DFT results

hcp Au by PBEsol → N(E) within ~0.4 eV of EF 0.295 states/eV per atom, Voigt–Reuss–Hill shear modulus 29.86 GPa, E_Hill 84.69 GPa, C11 223.6 GPa, C12 167.0 GPa, C13 136.8 GPa [lab value: Au (Fm-3m): Young's modulus = 78 GPa (isotropic); Au (fcc, Fm-3m): shear modulus = 27 GPa]
Co2Zn2SnGe in Cm, 2 + 2 superlattice by r2SCAN → crystallographic density Dx 7.819 g/cc, mean nearest-neighbor separation 2.440 Å, lattice constant a 8.365 Å, lattice parameter b 5.374 Å, unit cell dimension c 8.314 Å, conventional-cell β 90.14 degrees
ordered K0.5Na0.5CdBi in No. 164 by BEEF-vdW → calculated energy gap 0.0 eV
Co2GaNb2 in No. 127 by MACE-MPA-0 (machine-learned potential) → C44 79.29 GPa, maximum zone-centre vibrational frequency of the computational cell 293.3 cm^-1, Poisson's ratio (Hill) 0.363, longitudinal wave velocity of the polycrystalline aggregate 5.699 km s⁻¹, polycrystalline transverse sound velocity 2.645 km s⁻¹, Debye temperature (elastic) 363.9 K
ordered Hf2AuAl0.5In0.5 in No. 123, superlattice, 1/1 stacking by TPSS → calculated energy gap 0.0 eV
white tin (Sn) by PET-OMAD-S (machine-learned potential) → average volume per atom 27 Å³/atom [lab value: volume = 27.06 Å³/atom (298 K, diffraction)]
AlPd in No. 62 by r2SCAN → N(E) within ~0.4 eV of EF 0.249 states/eV per atom
LuNb2O8Y in No. 5, superlattice, 1/1 stacking by PBEsol → ΔHf -3.3 eV atom⁻¹
Rb2K2AgAuP2 in C2, 1 + 1 superlattice by HSE06 → ΔHf -0.4 eV atom⁻¹
LaGaTe2 in Pmn21 by MACE-MPA-0 (machine-learned potential) → Debye temperature (elastic) 201.3 K
Ag3Pt2Ti3 in No. 166, superlattice, 1/1 stacking by PBEsol → calculated energy gap 0.0 eV
AgAuCe2Ge2 in No. 156, superlattice, 1/1 stacking by MVS → N(E) within ~0.4 eV of EF 0.674 states/eV per atom, DOS spin polarization near EF 79.11 %
Au4Ba3Pd4Pt in No. 12, superlattice, 1/1 stacking by PBEsol → N(E) within ~0.4 eV of EF 0.328 states/eV per atom
Al4AsAu3BaSr in No. 25, superlattice, 1/1 stacking by r2SCAN → average volume per atom 22 Å³/atom
Pd4TeS in P-6m2, 1 + 1 superlattice by PET-MAD-S 1.6 (machine-learned potential) → average volume per atom 18 Å³/atom
ordered ScZr1.5Ti1.5P2 in No. 25, superlattice, 1/1 stacking by PET-OMAD-S (machine-learned potential) → average volume per atom 17 Å³/atom